Calculations on the Na-Ba compound Na2Ba (space group P6222) with r2SCAN meta-GGA yield a formation energy per atom of 0.06 eV atom⁻¹.
Calculations on AlGaGeO5 (space group C2/m) with HSE06 hybrid DFT yield a formation energy per atom of -2.22 eV atom⁻¹.
Calculations on Cu2Li3O6Sb (space group C2/m) with r2SCAN meta-GGA yield a formation energy per atom of -1.57 eV atom⁻¹.
Calculations on ErS (space group Fm-3m) with r2SCAN meta-GGA yield a formation energy per atom of -2.22 eV atom⁻¹.
Calculations on the Pd-Zn-Al compound Pd2ZnAl (space group Fm-3m) with r2SCAN meta-GGA yield a formation energy per atom of -0.75 eV atom⁻¹.
Calculations on the magnesium scandium hafnium nitride MgSc3Hf4N8 (space group R-3m) with r2SCAN meta-GGA yield a formation energy per atom of -2.00 eV atom⁻¹.
Calculations on the praseodymium tungsten carbide PrW4C4 (space group I4/m) with r2SCAN meta-GGA yield a formation energy per atom of -0.13 eV atom⁻¹.
Calculations on BeO4SiSr (space group I-4) with r2SCAN meta-GGA yield a formation energy per atom of -3.18 eV atom⁻¹.
Calculations on the lithium strontium calcium arsenide Li4Sr3CaAs4 (space group P63mc) with r²SCAN+rVV10 yield a formation energy per atom of -1.21 eV atom⁻¹.
With r2SCAN meta-GGA, we obtain for the copper scandium sulfide CuScS2 (space group R-3m) a formation energy per atom of -1.40 eV atom⁻¹.
Calculations on the Ba-Rh-Pt compound Ba2Rh3Pt (space group R-3m) with r2SCAN meta-GGA yield a formation energy per atom of -0.37 eV atom⁻¹.
With r2SCAN meta-GGA, we obtain for Al2C3HfO2Sc2 (space group R3m) a formation energy per atom of -1.71 eV atom⁻¹.
Calculations on Al2MgO6Si (space group R3) with r2SCAN meta-GGA yield a formation energy per atom of -3.08 eV atom⁻¹.
Calculations on NaRhSSe (space group P3m1) with r2SCAN meta-GGA yield a formation energy per atom of -0.89 eV atom⁻¹.
Calculations on Li2PtH6 (space group Fm-3m) with r2SCAN meta-GGA yield a formation energy per atom of -0.43 eV atom⁻¹.
Calculations on wurtzite AsIn (space group P63mc) with r²SCAN+rVV10 yield a formation energy per atom of -0.35 eV atom⁻¹. Experiment gives AsIn (F-43m) a formation enthalpy of -57.8 kJ/mol.
With r2SCAN meta-GGA, we obtain for C40 NbSi2 (space group P6222) a formation energy per atom of -0.54 eV atom⁻¹. As measured, NbSi2 (P6222) has a formation enthalpy of -161 kJ/mol (give or take 0.017, at 298 K).
Calculations on the thallium selenide Tl2Se (space group R-3m) with r2SCAN meta-GGA yield a formation energy per atom of -0.44 eV atom⁻¹. When Tl2Se (phase not stated) is measured, the formation enthalpy is -94.1 kJ/mol (298.15 K).
Calculations on the indium iodide InI (space group Cmcm) with DFT (PBEsol) yield a formation energy per atom of -0.43 eV atom⁻¹. In experiments on it, the formation enthalpy is -27.8 kcal/mol (298 K).
With r²SCAN+rVV10, we obtain for Cl2HLu (space group R3m) a formation energy per atom of -2.04 eV atom⁻¹.
Calculations on the potassium niobium oxide K5Nb3O10 (space group R3m) with r2SCAN meta-GGA yield a formation energy per atom of -2.53 eV atom⁻¹.
With r²SCAN+rVV10, we obtain for the thallium copper iodide Tl2CuI3 (space group Cmcm) (spin-unpolarized) a formation energy per atom of -0.51 eV atom⁻¹.
With r²SCAN+rVV10, we obtain for dolomite-type B2BaO6Ti (space group R-3) a formation energy per atom of -3.10 eV atom⁻¹.
Calculations on the lead zinc sulfide Pb3Zn17S17 (space group P3m1) with r2SCAN meta-GGA yield a formation energy per atom of -0.88 eV atom⁻¹.
Calculations on the sodium aluminum germanide NaAl5Ge (space group P4/nmm) with DFT (PBEsol) yield a formation energy per atom of -0.05 eV atom⁻¹.
With r2SCAN meta-GGA, we obtain for the cesium barium antimonide Cs4BaSb2 (space group R3m) a formation energy per atom of -0.66 eV atom⁻¹.
Calculations on 2H-CuO2Y with r2SCAN meta-GGA yield a formation energy per atom of -2.59 eV atom⁻¹.
With r²SCAN+rVV10, we obtain for BrTe4Tl3 (space group P4/mmm) a formation energy per atom of -0.33 eV atom⁻¹.
With r2SCAN meta-GGA, we obtain for rhombohedral double perovskite Ba2BiO6Ta a formation energy per atom of -2.77 eV atom⁻¹.
Calculations on the Y-Pd-In compound YPd4In3 (space group Im-3m) with r2SCAN meta-GGA yield a formation energy per atom of -0.66 eV atom⁻¹.
Calculations on the thallium fluoride TlF (space group P42/m) with r²SCAN+rVV10 yield a formation energy per atom of -1.86 eV atom⁻¹. Measurements on TlF (Pbcm) find a formation enthalpy of -324.6 kJ/mol (298 K).
Calculations on AgKPRbS4 (space group I-4) with r2SCAN meta-GGA yield a formation energy per atom of -0.87 eV atom⁻¹.